Calculated properties

At the GGA-PBE level, silver plumbite [C2/c] (uniaxial strain ∥ [100]: -1%) shows a total energy per atom referenced to zero strain of 0.258 meV per atom and a σ (uniaxial, tension positive) of -0.374 GPa.

At the GGA-PBE level, half-Heusler HfPtGe (remark: doubtful) shows a conduction-band effective mass of 0.26 m_e.

At the PET-MAD-S 1.6 (machine-learned potential) level, NbAl5 [P6322] (remark: without LO-TO splitting) shows a highest Γ-point phonon frequency of 360 cm-1.

At the GFN1-xTB (tight binding) level, WMo3Se8 [Pmm2] (-3.6% biaxial strain in the (010) plane) (remark: doubtful: it relaxed to a cell whose proportions differ from the given one's by over 8%) shows a total energy per atom referenced to zero strain of 28.00 meV per atom and an average in-plane stress (tensile positive) of -6.686 GPa.

According to r²SCAN+rVV10, Ge2Y2O5 [P-3m1] has a crystal density of 5.120 g cm⁻³, a mean nearest-neighbor separation of 2.285 Å, a lattice parameter a of 3.463 Å, a length of lattice vector c of 12.59 Å and an average Y-site bond length (3 nearest neighbors) of 2.138 Å.

In experiments on unstrained BaZrO3 (Pm-3m), the volume is 14.73 Å³/atom (diffraction). According to GGA-PBE, cubic barium zirconate [Pm-3m] (-3% isotropic strain within the (001) plane) has a V/N of 14.6 Å3/atom.

According to r²SCAN+D3(BJ), HfSnS2Se2 [P3m1] (uniaxial strain ∥ [11-20]: -0.75%) (remark: without LO-TO splitting) has a highest Γ-point phonon frequency of 334 cm-1.

As measured, HfSiS (P4/nmm) at ambient pressure has a volume of 16.52 Å³/atom (diffraction). At the CHGNet 0.3.0 (machine-learned potential) level, HfSiS [P4/nmm] (at 6 GPa) shows a V/N of 16.2 Å3/atom.

According to EAM (force field), Fe5Ni [P-3m1] (remark: without LO-TO splitting) has a highest Γ-point phonon frequency of 270 cm-1.

According to r²SCAN+D4, gallium(II) sulfide [R-3m] has a Voigt–Reuss–Hill shear modulus of 22.23 GPa, an E_VRH of 55.50 GPa, a C11 of 109.2 GPa, a C12 of 42.41 GPa and a C13 of 9.19 GPa.

According to GGA-PBEsol, NaAlGa [P4/nmm] has a V/N of 21.4 Å3/atom.

At the GGA-PBE level, MnRh [Pm-3m] shows a total magnetic moment per atom of 2.04 μB per atom.

According to GGA-PBE, AgIn [P4/mmm] has a V/N of 21.4 Å3/atom.

At the r²SCAN level, PtNiSi [F-43m] shows a lowest ω_opt(Γ) (< 0 if imaginary) of 209.3 cm-1.

At the GGA-PBE level, Li4GeCS6 [Cm] (remark: doubtful) shows a reciprocal of the direction-averaged inverse hole effective mass of 0.919 m_e.

According to r²SCAN+rVV10, germanium diselenide [P-3m1] has an electronic density of states near the Fermi level (within about 0.2 eV) of 0.130 states/eV per atom.